evGW0@r2SCAN run on C2H2N2O (Pnma), P = 2 GPa finished: computed lowest direct band-gap energy E_dir = 7.437 eV
HSE06+D3 run on Cl (chlorine) (Cmce), P = 6 GPa finished: computed lowest direct band-gap energy E_dir = 4.198 eV, harmonic average of the effective mass of holes over crystal directions = 0.974 m₀
B3LYP run on Ruddlesden-Popper barium orthostannate (I4/mmm), P = 3 GPa finished: computed lowest direct band-gap energy E_dir = 5.323 eV, median of the energy distribution of optical transitions = 10.82 eV
GGA-PBEsol run on Pb6Cd4Se4TeS5 (Pm), -3% strain applied along the [100] axis finished: computed lowest direct band-gap energy E_dir = 0.157 eV
HSE run on Rb2SnH5F (I4mm), +2.25% uniaxial strain along [100], other dimensions held finished: computed lowest direct band-gap energy E_dir = 3.212 eV, median of the energy distribution of optical transitions = 8.896 eV, E_strained − E_unstrained = 0.431 meV per atom, uniaxial stress (+ tensile, − compressive) = 0.499 GPa
SCAN0 run on potassium magnesium bismuth chloride KMgBiCl6 (P312), P = 3 GPa finished: computed lowest direct band-gap energy E_dir = 5.908 eV
HSE06+D3(BJ) run on Ta2Te8ICl (C2) finished: computed lowest direct band-gap energy E_dir = 0.704 eV
GGA-PBEsol run on indium niobium oxide In3NbO7 (C2221) finished: computed lowest direct band-gap energy E_dir = 1.255 eV
QSGW run on mercury tin fluoride HgSnF6 (R-3) finished: computed lowest direct band-gap energy E_dir = 7.571 eV
GW (G0W0@HSE06) run on SrCu2SiS4 (I-42m) finished: computed lowest direct band-gap energy E_dir = 2.726 eV, median of the energy distribution of optical transitions = 7.420 eV [experiment: SrCu2SiS4 (P31): smallest direct gap 3.4 eV (powder, diffuse reflectance)]
DSH run on ZrSe2O6 (P-3m1) finished: computed lowest direct band-gap energy E_dir = 6.807 eV
evGW0@r2SCAN run on C2H3AuClN (P21/m), P = 1 GPa finished: computed lowest direct band-gap energy E_dir = 5.938 eV
B3LYP run on SiSn (F-43m) finished: computed lowest direct band-gap energy E_dir = 1.545 eV
HSE06+D3(BJ) run on ruthenium bismuth bromide RuBi4Br2 (I4/m), under biaxial strain of +1% in the (110) plane (remark: doubtful: the cells may differ in a second way, such as a distortion that only some of them made, so their differences needn't come from the stated change) finished: computed lowest direct band-gap energy E_dir = 1.177 eV
HSE run on Al4BAs3Sb2 (Cm) finished: computed lowest direct band-gap energy E_dir = 1.330 eV
HSE run on Li6UO6 (hexalithium uranate) (R-3) finished: computed lowest direct band-gap energy E_dir = 4.163 eV
SCAN run on silver aluminum lead selenide AgAlPbSe4 (I-4) finished: computed lowest direct band-gap energy E_dir = 0.748 eV
HSE06+D3 run on dimorphite (tetraarsenic trisulfide) (Pnma), under biaxial strain of +0.5% in the (001) plane finished: computed lowest direct band-gap energy E_dir = 2.985 eV, E_strained − E_unstrained = 0.031 meV per atom, ⟨σ∥⟩ (tension positive) = 0.061 GPa
rev-vdW-DF2 run on Ga5Al3TeSe7 (P3m1), under biaxial strain of -1.5% in the (0001) plane finished: computed lowest direct band-gap energy E_dir = 0.432 eV
rSCAN run on Ga2InPAs2 (Imm2) finished: computed lowest direct band-gap energy E_dir = 0.901 eV
HSE06+D3 run on aluminum gallium selenide AlGaSe2 (Cm), lattice parameters set to AlGaTe2 values finished: computed lowest direct band-gap energy E_dir = 1.143 eV, harmonic average of the effective mass of holes over crystal directions = 0.760 m₀
HSE run on Mg2Cd3Se3Te2 (R3m), under biaxial strain of -4.5% in the (10-10) plane finished: computed lowest direct band-gap energy E_dir = 1.032 eV
PBE0 run on Zn4S3Te (R3m), at 6 GPa finished: computed lowest direct band-gap energy E_dir = 2.013 eV
r²SCAN run on NaLiGeTeO6 (R3) finished: computed lowest direct band-gap energy E_dir = 4.129 eV